At the HSEsol level, Ti2CuGe (P4/mmm, No. 123) ((001) biaxial strain, ε = -0.5%) shows a calculated band gap of 0.0 eV.
Experimentally, ZnSe (F-43m) has a band gap of 2.7 eV (bulk). According to hybrid DFT (HSE06), zinc-blende ZnSe has a calculated band gap of 2.4 eV.
In the lab, unstrained WSe2 (2H, P63/mmc) shows a band gap of 1.2 eV. At the evGW@r2SCAN level, 2H-WSe2 (P63/mmc, No. 194) (+1.5% shear deformation between [11-20] and [0001]) shows a calculated band gap of 1.5 eV.
At the hybrid DFT (HSE06) level, TlInPbBr2I2 (Cm) shows a calculated band gap of 2.5 eV.
At the DFT (r2SCAN) level, tetragonal zircon BiVO4 (I41/amd, No. 141) shows a calculated band gap of 2.9 eV.
In the lab, CuGaSe2 (I-42d) shows a band gap of 1.67 eV (chalcopyrite). At the DFT (PBEsol) level, chalcopyrite CuGaSe2 (I-42d) (remark: doubtful: the gap is so narrow that the bands may be crossed or inverted) shows a calculated band gap of 0.1 eV.
According to GLLB-SC, YPSe4 (P-1) (at 0.5 GPa) has a calculated band gap of 2.2 eV.
At the r2SCAN+SOC level, NbAgIn2 (P4/mmm) shows a calculated band gap of 0.0 eV.